formula & symmetry & theory & bulk modulus B$_0$ [GPa] & experiment \\
\hline
monoclinic AgCuSnTe$_3$ & P2$_1$/m & r2SCAN+rVV10 & 41 & - \\
orthorhombic PtCuAuZn & Pmmm & r2SCAN meta-GGA & 179 & - \\
tetragonal sodium iron arsenide & P4/nmm & r2SCAN meta-GGA & 47 & bulk modulus = 52.3 GPa (powder, synchrotron X-ray diffraction below 2.1 GPa) \\
orthorhombic ScNiSn & Pnma & r2SCAN meta-GGA & 109 & - \\
monoclinic YNb$_2$O$_6$ & C2/m & r2SCAN meta-GGA & 135 & - \\
trigonal NiAgAs$_2$ & P-3m1 & r2SCAN meta-GGA & 103 & - \\
tetragonal CeAuBi$_2$ & P4/nmm & r2SCAN+rVV10 & 65 & - \\
orthorhombic Y$_2$Cu$_2$In & Cmmm & r2SCAN meta-GGA & 75 & - \\
tetragonal Ta$_2$VW$_3$ & P4/mmm & r2SCAN meta-GGA & 256 & - \\
hexagonal yttrium indium oxide & P6$_3$/mmc & r2SCAN meta-GGA & 159 & - \\
orthorhombic Nb$_3$AlC & Cmcm & r2SCAN meta-GGA & 198 & - \\
hexagonal CaAu$_4$Zn$_6$ & P-6m2 & r2SCAN meta-GGA & 98 & - \\
monoclinic Ag$_2$HgSiTe$_2$Se$_2$ & C2 & r2SCAN+rVV10 & 35 & - \\
Hf2Ag & I4/mmm & r2SCAN meta-GGA & 121 & - \\
tetragonal Nb$_5$Ge$_2$Sb & I4/mcm & r2SCAN meta-GGA & 183 & - \\
VS3O9 & Cc & r2SCAN+U & 32 & - \\
La2Ag4InSn3 & P-4m2 & r2SCAN meta-GGA & 73 & - \\
hexagonal V$_4$GaSnC$_2$ & P-6m2 & r2SCAN meta-GGA & 165 & - \\
LaY2Sn & Cmcm & r2SCAN meta-GGA & 49 & - \\
monoclinic Au$_2$InGa & P2$_1$/m & r2SCAN meta-GGA & 90 & - \\
monoclinic Ga$_2$Se$_2$S & Cc & r2SCAN meta-GGA & 36 & - \\
MgZrPd2Cu2Al2 & P-4m2 & r2SCAN meta-GGA & 129 & - \\
tetragonal Sc$_4$TiZn$_5$ & P4/mmm & r2SCAN meta-GGA & 87 & - \\
orthorhombic BaGd$_2$ZnO$_5$ & Pnma & r2SCAN meta-GGA & 133 & - \\
tetragonal Ba$_2$Rh$_4$InSn$_3$ & P-4m2 & r2SCAN meta-GGA & 90 & - \\
tetragonal MgNi$_9$Sb$_2$ & P4/mmm & r2SCAN meta-GGA & 173 & - \\
orthorhombic La$_3$YS$_4$ & Cmmm & r2SCAN meta-GGA & 87 & - \\
rhombohedral BaTi$_4$S$_8$ & R-3m & r2SCAN meta-GGA & 42 & - \\
monoclinic Y$_2$NiGa$_3$ & Cm & r2SCAN meta-GGA & 89 & - \\
Y2Sc2Si2O & I4/mmm & r2SCAN meta-GGA & 100 & - \\
rhombohedral Pd$_4$Pt$_2$Ag & R-3m & r2SCAN meta-GGA & 191 & - \\
tetragonal ZrNi$_2$Rh & P4/mmm & r2SCAN meta-GGA & 196 & - \\